HSE06 gives α-CaF$_{2}$ (-2.25% uniaxial strain along [111], other dimensions held) a calculated minimum direct band gap of 9.812 eV. Measurements on unstrained CaF2 (Fm-3m) find a smallest direct gap of 12.1 eV (far-UV reflectance).

HSE06 predicts that cubic SrBrCl (No. 216) has a calculated bandgap of 5.79 eV.

evGW@r2SCAN predicts that tetragonal MgCu$_{2}$GeTe$_{4}$ (No. 121) has a calculated bandgap of 0.63 eV.

M05-2X predicts that Mg3Te2S (Cc) (-0.75% biaxial strain in the (001) plane) has a calculated bandgap of 5.26 eV.